Computed values

PBE0@PBE predicts that the (100) surface of SiGeO4 (Cmmm) (12.3 Å film) has a computed band gap of 5.07 eV.

DFT-PBE gives a (11-20)-oriented surface of rhombohedral BiNbLi2O6 (R-3) (d_slab = 7.9 Å) a surface energy of 0.91 J/m2.

PET-OMAD-S (machine-learned potential) predicts that WMoN2 (Pmm2) (remark: without LO-TO splitting) has a highest zone-center phonon frequency of 540 cm-1.

optB86b-vdW gives bromine replacing sulfur (Br_{S}) in trigonal Hf2SSe2Te (P3m1) (biaxially strained by +1.2% in the ordered crystal's own (0001) plane, 1 out of 4) a substitution energy of 0.41 eV.

DFT-r2SCAN gives a two-dimensional structure of hexagonal niobium diselenide (NbSe2) (P6_3/mmc) (number of layers: 1) a work function of 5.66 eV. In experiments on NbSe2 (P63/mmc), the work function is 5.9 eV.

r²SCAN+rVV10 gives the (11-20) surface of MgZn4S5 (R3m) (7.8 Å film) a computed band gap of 3.21 eV.

DFT-r2SCAN predicts that the neutral germanium vacancy (V_{Ge}) (site 6 of 15) in trigonal SnGe15 (P3m1) (calculated in a cell of 48 atoms) has a mean outward shift of the defect site's first shell of neighbours of -0.317 Å and a largest shift of a host atom of 0.334 Å.

DFT-PBEsol gives a two-dimensional structure of Ge4STe3 a lattice constant a of 4.075 Å, a lattice constant b of 8.348 Å, a mean distance to the nearest neighbour of 2.603 Å, a height between the outermost atoms of 3.112 Å and a mean distance from Te to its 3 nearest neighbours of 2.792 Å.